Calculated properties

L12 MnNi3 (space group Pm-3m), -1.6% biaxial strain in the (001) plane by optB88-vdW → net spin moment 1.2 μB/atom [lab value: unstrained MnNi3 (Cu3Au(L1_2) type, ordered, Pm-3m): saturation moment per atom 1.1 μB (extrapolated to 0 K, highest reported value)]
BaCoPtP2 (space group I-4m2), with the lattice vectors of BaCoNiP2 by r²SCAN+rVV10 → net spin moment 0.2 μB/atom
Co2FeGa (space group P4/mmm) by r²SCAN+rVV10 → net spin moment 1.3 μB/atom [lab value: Co2FeGa (Fm-3m): saturation moment per atom 1.292 μB]
ilmenite-type MnNiO3 (space group R-3), (0001) in-plane biaxial strain of -3%, no out-of-plane cell relaxation by HSE → net spin moment 0.2 μB/atom [lab value: unstrained MnNiO3 (R-3): saturation moment per atom 0.152 μB (0 K)]
SrCaFe4Ge4 (space group Cmmm) by HSEsol → net spin moment 1.1 μB/atom
Er2BiTe (space group R-3m), with the lattice vectors of Y2BiTe by GGA-PBEsol → net spin moment 1.3 μB/atom
BaNi2Sn2O7 (space group I4/mmm) by optPBE-vdW (remark: not the ground state) → net spin moment 0.3 μB/atom
CaMgVI6 (space group P312), (0001) in-plane biaxial strain of +2%, no out-of-plane cell relaxation by TM → net spin moment 0.3 μB/atom
NiWO4 (space group P2/c), +2% biaxial strain in the (001) plane, other dimensions held by r²SCAN (remark: not the ground state) → net spin moment 0.3 μB/atom
Sr2Mn2OTe2F2 (space group I4/mmm), -1.5% [110] uniaxial strain, lateral dimensions fixed by LDA+U → net spin moment 0.0 μB/atom
TiMnIr8 (space group P4/m) by r²SCAN → net spin moment 0.3 μB/atom
W3Mn (space group Cmmm) by r²SCAN+rVV10 → net spin moment 0.6 μB/atom